Simulation summary

Q: What does DFT (LDA) give for TaWS₃Te (P3m1)?
A: The N(E) within ~0.4 eV of E_F is 0.409 states/eV per atom.

Q: What does r²SCAN+rVV10 give for Sb₂STe₂ (R3m)?
A: The theoretical max. energy gap near E_F is 0.622 eV and the theoretical highest occupied to lowest unoccupied eigenvalue gap is 0.622 eV.

Q: What does DFT-HSE06 give for a (10-10) slab of Sc₂InN₃ (P-3m1) (14.0 Å thick film)?
A: The conduction band minimum below the vacuum level is 3.18 eV.

Task: estimate the DFT-r2SCAN result for NbAsP (C2/m).
Answer: N(E) within ~0.4 eV of E_F 0.134 states/eV per atom

Q: What does DFT-PBEsol give for a (001) slab of Pd (13.6 Å thick film)?
A: The average nearest-neighbor distance is 2.726 angstrom, the film thickness t from the outermost nuclear positions is 11.55 angstrom and the minimum nearest-neighbour distance is 2.717 angstrom.

Q: What does DFT (LDA) give for CdZnSSe (P3m1)?
A: The theoretical minimum direct energy gap is 0.312 eV.
Experiment gives Cd0.5Zn0.5S0.5Se0.5 (wurtzite, P63mc) a band gap of 2.45 eV (film, 300 K, optical transmission).

Q: What does MS2 give for In₃PAsSb (P3m1)?
A: The theoretical bandgap is 0.00 eV.

Task: estimate the DFT (LDA) result for Li₄Zn₄As₃P (P-43m) (remark: doubtful).
Answer: average high-frequency dielectric constant 11.70 and isotropically averaged refractive index n(λ → ∞) 3.421